Computed values

LDA gives MgHfZrPd (P4mm) a ΔHf of -0.42 eV/atom.

Measurements on HfSiO4 (amorphous) at ambient pressure find a band gap of 6.0 eV. PBE0 gives zircon-type hafnium(IV) silicate (at a pressure of 20 GPa) a computed band gap Eg of 8.51 eV.

r2SCAN+D3(BJ) gives antifluorite dilithium telluride (Fm-3m) (-1.5% isotropic strain within the (001) plane) a static dielectric constant ε0 of 7.5.

Experimentally, unstrained CdSe (P63mc) has a volume of 28.05 Å³/atom (diffraction). r2SCAN gives hexagonal cadmium(II) selenide (uniaxial strain ∥ [11-20]: -2.25%) an atomic volume of 28.7 Å3/atom.